Computed values

## MgCdTe2 (#115)
PBEsol results
total-energy difference E − E_Cm: -1.53 meV atom⁻¹

## LaLuO3 (P3m1), at 4 GPa
PBE0@PBE results
calculated E_gap: 6.79 eV
lab value: LaLuO3 (Pnma): optical gap 5.6 eV (at an unstated temperature, on a single crystal)

## SnGe2Si3N8 (#6)
PBE results
calculated E_gap: 2.71 eV

## TaNb2P3 (#43), -0.75% biaxial strain in the (001) plane
PBE results
calculated E_gap: 0.00 eV

## rutile HfO2 (P42/mnm)
PBEsol results
heat of formation: -3.51 eV per atom
lab value: HfO2 (phase not stated): formation enthalpy -271.5 kcal/mol (298 K)

## SnSiO4 (#3), +1% biaxial strain in the (001) plane
HSE03 results
calculated E_gap: 4.26 eV

## NaLiBa2P2 (#189)
PBE+D3(BJ) results
volume: 26.4 Å³ per atom

## GeSi2 (#74), at 4.5 GPa
PET-OMat-S (machine-learned potential) results
remark: without LO-TO splitting
highest optical phonon frequency at Γ: 518 cm-1

## ottemannite Sn2S3, +1% biaxial strain in the (010) plane
rVV10 results
calculated E_gap: 0.54 eV
lab value: unstrained Sn2S3 (Pnma): band gap 1.1 eV (single crystal, XPS and inverse photoemission)

## alpha-Zr
r2SCAN results
elastic constant C13: 63.32 GPa
elastic constant C33: 169.5 GPa
elastic constant C44: 33.53 GPa
Hill-averaged Poisson ratio: 0.314
isotropic aggregate VP: 4.809 km s⁻¹
polycrystalline transverse sound velocity: 2.503 km s⁻¹
lab value: C13 65 GPa (hexagonal, single crystal, 298 K), C33 164.8 GPa (hcp, single crystal, 298 K), C44 33.4 GPa (experimental value quoted from Landolt-Börnstein), Poisson's ratio 0.34 (polycrystal, 295 K), longitudinal speed of sound 4650 m/s (hexagonal, 298 K), transverse speed of sound 2.3 km/s

## MgAl2O4 (#74), +2.4% biaxial strain in the (010) plane
PET-OMat-S (machine-learned potential) results
wavenumber of the lowest-lying optical phonon at the Brillouin zone centre (negative if imaginary): 211.8 cm-1

## Sn3Si7 (#119), +1.5% uniaxial strain along [001], other dimensions held
PET-OMAD-S (machine-learned potential) results
E_strain: 1.588 meV atom⁻¹
uniaxial stress σ (positive in tension): 1.449 GPa

## Rb2Ag4Mn2O5 (P21/c)
PBE+U results
magnetic moment: 0.00 μB per atom

## Mg2CdZnS4 (I-42m)
PBE results
heat of formation: -1.06 eV per atom

## rocksalt TiN
LDA results
elastic constant C44: 183.0 GPa
Hill-averaged Poisson ratio: 0.227
isotropic aggregate VP: 10.43 km s⁻¹
polycrystalline transverse sound velocity: 6.200 km s⁻¹
ΘD (elastic): 979.9 K
lab value: C44 163 GPa (cubic), Poisson's ratio 0.25, longitudinal speed of sound 9.4 km/s (Brillouin scattering), transverse speed of sound 5.72 km/s (Brillouin scattering), Debye temperature 650 K

## CoAg (P4/mmm)
PBEsol results
average DOS within approximately ±0.2 eV of the Fermi level: 1.110 states/eV per atom
spin polarisation of the electronic states near the Fermi level: -72.11 %
highest spin moment of any atom: 1.769 μB

## Ge2N2O (Cmc21), +1% biaxial strain in the (001) plane
PBE results
volume: 14.6 Å³ per atom
lab value: unstrained Ge2N2O (Cmc21): volume 13.68 Å³/atom (diffraction)

## CsSnClI2 (Pmmm)
GW (G0W0 from PBE) results
calculated lowest direct bandgap: 2.747 eV

## Sc2TaNbO8 (#5)
PBE results
hole effective mass (harmonic mean over directions): 2.396 m₀

## TaV2W3 (Cmmm), -1.5% uniaxial strain along [100]
LDA results
average DOS within approximately ±0.2 eV of the Fermi level: 0.758 states/eV per atom
E_strain: 2.790 meV atom⁻¹
uniaxial stress σ (positive in tension): -4.297 GPa

## body-centered tetragonal In
PBEsol results
average DOS within approximately ±0.2 eV of the Fermi level: 0.449 states/eV per atom
mean magnitude of the group velocity on the Fermi surface: 15.10 10⁵ m/s
elastic constant C11: 52.82 GPa
elastic constant C12: 38.69 GPa
elastic constant C13: 42.18 GPa
elastic constant C33: 48.87 GPa
lab value: C11 44.5 GPa (single crystal, 293 K), C12 39.5 GPa (single crystal, 293 K), C13 41.51 GPa (bct, single crystal, 300 K), C33 44.4 GPa (single crystal, 293 K)

## TaGe2 (#139), +1% uniaxial strain along [100]
rev-vdW-DF2 results
volume: 16.7 Å³ per atom
lab value: unstrained TaGe2 (P6222): volume 15.79 Å³/atom (diffraction)

## La4N3F3 (#10), -3% biaxial strain in the (001) plane
PET-MAD-S 1.6 (machine-learned potential) results
volume: 17.2 Å³ per atom

## NbWSe3Te (#156), -2% biaxial strain in the (0001) plane
rev-vdW-DF2 results
average DOS within approximately ±0.2 eV of the Fermi level: 0.514 states/eV per atom
E_strain: 10.89 meV atom⁻¹
average in-plane stress (σxx + σyy)/2 (tensile > 0): -3.906 GPa